Simulation summary

Task: estimate the revTPSS result for Nb₂CAs MAX phase [P6₃/mmc].
Answer: lattice parameter a 3.311 Å and cell length c 11.934 Å
In the lab, Nb2CAs (P63/mmc) shows a = 3.31, c = 11.9 Å (MAX phase).

Task: estimate the r²SCAN+D4 result for C1b MnNiSb.
Answer: mean atomic volume 16.9 Å³/atom
Measurements on MnNiSb (F-43m) find a volume of 17.35 Å³/atom (diffraction).

Q: What does vdW-DF-cx give for AuSe [C2/m]?
A: The formation energy from the elements is -0.03 eV atom⁻¹.
In experiments on it, the formation enthalpy is -1.9 kcal/mol (α, 298 K).

Q: What does PBE+D3 give for IrSb₃ [Im3̄]?
A: The mean atomic volume is 25.1 Å³/atom.
In the lab, it shows a volume of 24.76 Å³/atom (diffraction).

Q: What does vdW-DF-cx give for P-phase NaNbO3 [Pbcm]?
A: The mean atomic volume is 11.9 Å³/atom.
Experiment gives it a volume of 11.92 Å³/atom (diffraction).

Q: What does HSE06+D3 give for RhSb₃ [Im3̄]?
A: The lattice parameter a is 9.121 Å.
In experiments on it, a = 9.232 Å (skutterudite, 298 K).

Task: estimate the HSEsol result for C40 TaSi2 [P6422].
Answer: formation energy from the elements -0.59 eV atom⁻¹
Experiment gives it a formation enthalpy of -28.5 kcal/mol (hexagonal, 298 K).

Q: What does rev-vdW-DF2 give for zinc blende CdTe [F4̄3m]?
A: The orientation-averaged shear modulus G is 12.8 GPa, the Young's modulus (isotropic average) is 34.5 GPa, the isotropic Poisson's ratio is 0.349, the C11 is 48.2 GPa, the C12 is 33.1 GPa and the C13 is 33.1 GPa.
Experimentally, it has a shear modulus of 14.2 GPa, a Young's modulus of 38.4 GPa, a Poisson's ratio of 0.41 (zincblende), a C11 of 53 GPa (zincblende) and a C12 of 36.8 GPa (298 K).

Task: estimate the rev-vdW-DF2 result for α-spodumene (LiAlSi₂O₆).
Answer: bulk modulus B_0 138 GPa
Measurements on it find a bulk modulus of 145 GPa (resonant ultrasound spectroscopy).

Q: What does HSE06 hybrid DFT give for Cd₄As₂I₃ [Pa3̄]?
A: The theoretical bandgap energy is 2.06 eV.

Task: estimate the BEEF-vdW result for AgTaO₃ [R3c].
Answer: formation energy from the elements -2.02 eV atom⁻¹

Task: estimate the HSE06+D3 result for EuGe2-type SrGe₂.
Answer: formation energy from the elements -0.60 eV atom⁻¹

Task: estimate the r2SCAN meta-GGA result for SrMn₂As₂ [P3̄m1].
Answer: cell length c 7.278 Å
Measurements on it find a = 4.306, c = 7.315 Å (X-ray diffraction).

Task: estimate the r²SCAN0 result for tetragonal Na₃PS₄.
Answer: formation energy from the elements -1.10 eV atom⁻¹

Task: estimate the r²SCAN+rVV10 result for Ba₅Ta₄O₁₅ [P3̄m1].
Answer: cohesive energy 7.02 eV atom⁻¹

Q: What does optB86b-vdW give for CsCl-type CsBr [Pm3̄m] (remark: without LO-TO splitting)?
A: The highest Γ-point phonon frequency is 76 cm⁻¹.
Experiment gives it a highest zone-centre phonon of 76.39 cm⁻¹ (measured phonon dispersion).